First-principles data

TaWMo2S8 in P3m1 by GFN1-xTB (tight binding) (remark: doubtful: it relaxed to a cell whose proportions differ from the given one's by over 8%) → average volume per atom 17.3 Å³ per atom
BaPbIn2N2 in Imma by PBEsol → average volume per atom 21.5 Å³ per atom
InZr$_{3}$ in I4/mmm, no. 139 by HISS → average volume per atom 22.6 Å³ per atom; vs experiment: InZr3 (Pm-3m): volume 22.18 Å³/atom (diffraction)
AuSbO$_{4}$ in C2/c, no. 15 by PBEsol → average volume per atom 16.5 Å³ per atom
Lu$_{2}$SbTe in C2/m, no. 12 by GAM → average volume per atom 29.4 Å³ per atom
MgLaNi$_{2}$P$_{2}$ in P-3m1, no. 164, (11-20)-plane biaxial strain: -1.5% by MACE-MPA-0 (machine-learned potential) → average volume per atom 16.2 Å³ per atom
SrZnC$_{2}$O$_{6}$ in R-3, no. 148, (10-10)-plane biaxial strain: +1.5% by BEEF-vdW → average volume per atom 12.4 Å³ per atom
Mg2SiO4 in I-42d by PBEsol → average volume per atom 11.0 Å³ per atom; vs experiment: Mg2SiO4 (Pnma): volume 10.34 Å³/atom (diffraction)
GaAlAsSb in Pmm2, no. 25, (001)-plane biaxial strain: -0.8% by PBEsol → average volume per atom 25.5 Å³ per atom
In$_{2}$Al$_{2}$N$_{3}$As in Cmm2, no. 35, pressure: 1.5 GPa by HSE12 → average volume per atom 15.0 Å³ per atom
Rb$_{2}$Sb$_{2}$STe$_{3}$ in P1, no. 1 by r²SCAN → average volume per atom 41.3 Å³ per atom
Mg$_{4}$Rh$_{3}$Ni in R-3m, no. 166 by revTPSS → average volume per atom 14.5 Å³ per atom
IrAg$_{7}$ in Fm-3m, no. 225, (001)-plane biaxial strain: +1.5% by HSE06 → average volume per atom 17.1 Å³ per atom
YAgAu$_{2}$ in I4/mmm, no. 139 by HSE06 → average volume per atom 20.4 Å³ per atom
Cu3In2Ge in P6/mmm by HSE06 → average volume per atom 17.9 Å³ per atom
Ca4Zn in I4/mmm by r²SCAN → average volume per atom 35.2 Å³ per atom
BaLaAg$_{2}$Sb$_{2}$ in P-3m1, no. 164 by PET-MAD-S 1.6 (machine-learned potential) → average volume per atom 29.5 Å³ per atom
ordered Sn$_{0.5}$Ge$_{0.5}$Se$_{2}$ in C2, no. 5, -3% uniaxial strain parallel to [100] by HSE06 → average volume per atom 30.5 Å³ per atom
Ca$_{2}$Pd$_{3}$Cu in R-3m, no. 166 by MACE-MPA-0 (machine-learned potential) → average volume per atom 18.8 Å³ per atom
monoclinic BaHfO5Si in C2/c by PBEsol → average volume per atom 14.1 Å³ per atom
TiTaMo$_{2}$Ge$_{2}$ in P4mm, no. 99 by MS-B86bl → average volume per atom 16.0 Å³ per atom
Ba$_{4}$O$_{3}$ in P-43m, no. 215, (111)-plane biaxial strain: +2.4% by r²SCAN → average volume per atom 32.5 Å³ per atom
HfAuMg$_{2}$ in F-43m, no. 216 by SCAN → average volume per atom 18.7 Å³ per atom
BaNi$_{3}$ in R-3m, no. 166, +2% uniaxial strain parallel to [0001] by r²SCAN+rVV10 → average volume per atom 19.2 Å³ per atom
As4S3O in P1, -3% biaxial strain in the (001) plane by PET-OMAD-S+D3(BJ) (machine-learned potential) → average volume per atom 18.6 Å³ per atom
ordered Cu$_{5}$Sn$_{0.5}$Ge$_{0.5}$ in C2/m, no. 12 by PBEsol → average volume per atom 12.5 Å³ per atom
K$_{3}$La$_{3}$S$_{3}$TeSe$_{2}$ in Cm, no. 8 by N12 → average volume per atom 31.0 Å³ per atom
AlB2P2As in Imm2, +1% biaxial strain in the (100) plane by PBEsol → average volume per atom 15.1 Å³ per atom
SrPb3S4 in R-3m, -0.5% uniaxial strain along [1-100] by r²SCAN+rVV10 → average volume per atom 26.5 Å³ per atom
Sr$_{2}$CuInO$_{3}$S in P4/nmm, no. 129 by MACE-MPA-0 (machine-learned potential) → average volume per atom 16.8 Å³ per atom
manganese metasilicate in R-3, no. 148 by r²SCAN → average volume per atom 9.4 Å³ per atom; vs experiment: MnSiO3 (P-1): volume 11.50 Å³/atom (diffraction)
BaCu$_{4}$As$_{2}$ in Cmmm, no. 65, pressure: 5 GPa by HSE06 → average volume per atom 17.6 Å³ per atom; vs experiment: BaCu4As2 (R-3m) at ambient pressure: volume 18.09 Å³/atom (diffraction)